compound, space group, case, method, mean atomic volume [Å³/atom], expt.
Ta3Ir13, P4/mmm, -, DFT (PBE), 15, -
tetragonal Na2La2Ti3O10, I4/mmm, -, r2SCAN meta-GGA, 12, volume 12.36 Å³/atom (diffraction)
triclinic Co2VO5, P-1, -, r2SCAN meta-GGA, 9, -
Cs2TlSrBr5, P21/m, -, r²SCAN+rVV10, 38, -
hexagonal FeCl2, P63/mmc, -, r²SCAN+rVV10, 20, FeCl2 (R-3m): volume 21.91 Å³/atom (diffraction)
tetragonal CaBe2Ge2, P4/nmm, -, r2SCAN meta-GGA, 16, volume 16.03 Å³/atom (diffraction)
tetragonal K3CrO4, I-42m, -, r²SCAN+U, 18, -
tetragonal RbCdAs, P4/nmm, -, DFT (PBE), 31, -
hexagonal U2Cr, P6/mmm, spin polarization neglected, r2SCAN meta-GGA, 16, -
orthorhombic Cr2Ir3B4, Cmmm, -, r2SCAN meta-GGA, 10, -
orthorhombic Ni2CoO4, Pmma, -, r²SCAN+U, 10, -
monoclinic RbOH·H2O, Cm, -, r²SCAN+D3, 11, -
monoclinic NiFe2VO6, P21, -, r2SCAN meta-GGA, 10, -
perovskite NaSbO3, -, -, r²SCAN+rVV10, 11, volume 11.21 Å³/atom (diffraction)
rhombohedral Be10Al2C5N2, R-3m, spin polarization neglected, r2SCAN meta-GGA, 8, -
monoclinic MgTi3O5, Cm, -, r2SCAN meta-GGA, 10, -
orthorhombic YNiGe, Imm2, spin polarization neglected, r2SCAN meta-GGA, 18, -
tetragonal RbCoO2, I-42d, -, r²SCAN+U, 16, -
rhombohedral Ba3Gd2Th5As10, R-3m, -, r²SCAN+rVV10, 29, -
CdSe, Fm-3m, -, DFT (PBEsol), 22, CdSe (P63mc): volume 28.05 Å³/atom (diffraction)
tetragonal YVGe, P4/nmm, -, r2SCAN meta-GGA, 19, -
rhombohedral Ba5CoMn3O11, R3m, -, r2SCAN meta-GGA, 17, -
tetragonal Bi2Th3O8I2, I4/mmm, -, r²SCAN+rVV10, 19, -
orthorhombic CsGeBr3, P212121, -, r²SCAN+rVV10, 35, -
lautite (CuAsS), Pnma, -, DFT (PBE), 20, "volume 19.35 Å³/atom (298 K, diffraction)"
Zn2WPN5, Cc, -, r2SCAN meta-GGA, 13, -
tetragonal Zr2Mn4BeN2, I4mm, -, r²SCAN+rVV10, 13, -
tetragonal La2Ga2VO7F, P4bm, -, r²SCAN+U, 15, -
triclinic TaO2Br2, P-1, -, r²SCAN+rVV10, 20, -
Au3Cd3Ga, R3c, no spin, r2SCAN meta-GGA, 20, -
stephanite (Ag5SbS4), -, -, DFT (PBE), 22, volume 21.06 Å³/atom (diffraction)
Ti6InPb, P4/mmm, -, r2SCAN meta-GGA, 19, -